compound  space group  case  functional  remark  result  measured
CsCl-type FeTi  -  Va_Fe^{0}, Ti-rich case, periodic cell with 32 atoms  PET-MAD-S 1.6 (machine-learned potential)  -  formation energy 0.76 eV  -
Cd3ZnSe2Te2  Cm  -  Stillinger-Weber (force field)  -  G_H 24.91 GPa; E_VRH 64.31 GPa; ν_VRH 0.291; isotropic aggregate V_P 3.823 km s⁻¹; transverse sound velocity v_t of the polycrystalline aggregate 2.075 km s⁻¹; Θ_D (elastic) 223.7 K  -
Heusler MnCo2Si  Fm-3m  (110) surface, 5.9 Å film  DFT (PBEsol)  -  net spin moment 1.05 μ_B/atom  -
(100) Ge2Si surface  Pmn21  H-passivated thin film, t = 3.9 Å  RPBE  doubtful: it includes the strain energy of another functional's geometry  surface formation energy with respect to the bulk and H2 molecules 0.247 J m-2  -
trigonal Te  P3221  (0001) surface, 17.9 Å film  DFT (PBEsol)  -  calculated E_g 0.00 eV  bulk Te (P3121): band gap 0.33 eV
C54 Al2Ru  -  Co_Ru, 1 of 8 replaced  DFT (PBE)  -  total magnetization of the cell 0.927 Bohr magnetons; largest on-site spin moment 0.533 Bohr magnetons  -
(010) Si4TiZr surface  Pmmn  3.6 Å slab  DFT (PBEsol)  -  calculated E_g 0.00 eV  -
Bi4SSeTe4  C2/m  -  MACE-MPA-0+D3(BJ) (machine-learned potential)  -  G_H 18.73 GPa; E_VRH 47.91 GPa  -
Fe4Co6MnNi5  Fmmm  -  DFT-LDA  doubtful  E_f -0.01 eV/atom  -
GaAl2PAs2  P3m1  neutral Al-on-P antisite, 24-atom cell, from the pure elements  DFT-LDA  doubtful: it includes the strain energy of another functional's geometry  formation energy 3.73 eV  -
TiO2  P42/nmc  -  DFT (PBE)  doubtful  lattice constant c 5.342 Å  -
MgCdZn2Te4  P-4m2  neutral Te vacancy (next to 2 Mg and 2 Zn), 32-atom cell, from the pure elements  DFT (PBE)  -  formation energy 3.06 eV  -
Au4In2Rb  I4/mcm  In_Au^{0}, 28-atom supercell  DFT (PBEsol)  -  density of states N(E) averaged over approximately E_F ± 0.4 eV 0.359 states/eV per atom  -
Mg3O8SiSnZn  R3m  -  hybrid DFT (HSE06)  -  calculated E_g 4.19 eV  -
(110) NaCl-type silver chloride surface  -  15.4 Å slab  r2SCAN+rVV10  doubtful: it includes the strain energy of another functional's geometry  surface energy σ 0.55 J m-2  -
AlIn2N4Sc  Cm  -  hybrid DFT (HSE06)  -  calculated E_g (direct) 2.408 eV  -